DFT results

Compound, Symmetry, System, Method, Remark, Result, experimental value
Cs2AgMn3F12, R-3m, -, PBE+U, -, net spin moment 0.7 Bohr magnetons per atom, -
wurtzite BN, -, -, GGA-PBE, -, V/N 6 Å³/atom, BN (F-43m): volume 5.91 Å³/atom (diffraction)
CuPt-type Ga2AsSb, -, uniaxial [0001] strain of -3%, MACE-MPA-0 (machine-learned potential), -, V/N 26 Å³/atom, -
In4Al4As7Sb, Pm, -, MACE-MPA-0 (machine-learned potential), -, V/N 27 Å³/atom, -
SrSiN2, P4/nmm, -, optB88-vdW, doubtful, electronic density of states near the Fermi level (within about 0.2 eV) 0.077 states/eV per atom, -
rock-salt CsCl, Fm-3m, uniaxial [111] strain of -1%, GGA-PBEsol, -, frequency of the lowest Γ-point optical mode (negative values denote imaginary frequencies) 97.90 1/cm; ε_∞ (isotropic average) 2.504; static refractive index n(0) averaged over directions 1.582; extraordinary minus ordinary refractive index -0.003, "unstrained CsCl (Pm-3m): electronic permittivity 2.62; unstrained CsCl (rock-salt, Fm-3m): refractive index 1.531 (at 656 nm, high-temperature phase)"
Al2CS, R3m, +1% axial strain along [1-100] at fixed cross-section, GGA-PBE, -, strain energy E_s 0.871 meV per atom; σ_uniaxial (tensile > 0) 2.130 GPa, -
Li2TaAsO6, P4/m, constrained to the Li2TaNbO6 lattice, GGA-PBE, -, ⟨d_NN⟩ 2.033 Å; mean As-site bond distance (CN = 6) 1.915 Å, -
HfZr2O6, I4/mmm, pressure: 3 GPa, HSE06@PBE, -, calculated electronic band gap 5.4 eV, -
Sr2SbNbO6, Pmm2, -, MACE-MPA-0 (machine-learned potential), -, V/N 18 Å³/atom, -
In3Se2S, -, "sheet, +1.5% biaxial strain in its plane", HSE06@PBE, doubtful, E_vac − E_CBM 4.5 eV, -
ZrSiC2, Cm, pressure: 6 GPa, r²SCAN, -, electron effective mass m* 1.79 mₑ, -